Computed values

| compound | space group | system | experimental value | theory | result |
|---|---|---|---|---|---|
| Janus SnSSe | P3m1 | - | - | PET-OMAD-S+D3(BJ) (machine-learned potential) | shear modulus (Hill average) 22.75 GPa; Young's modulus (Hill average) 57.98 GPa; elastic constant C11 116.1 GPa; elastic constant C12 38.11 GPa; elastic constant C13 27.19 GPa; elastic constant C33 36.54 GPa |
| Bi₂S₃ | - | sheet | - | LDA | ionization potential 6.4 eV |
| Ge | - | - | volume 22.63 Å³/atom (298 K, diffraction) | LAK | volume 24 Å³ per atom |
| Pt₂Ru₃ | I4/mmm | ε_biax = +1.6% in the (001) plane | - | PBE | lattice constant a 2.763 Å; lattice constant c 19.31 Å; density 15.62 g/cm³; mean distance to the nearest neighbour 2.710 Å; shortest distance from Pt to its first shell of neighbours 2.744 Å; longest distance from Pt to its first shell of neighbours 2.874 Å |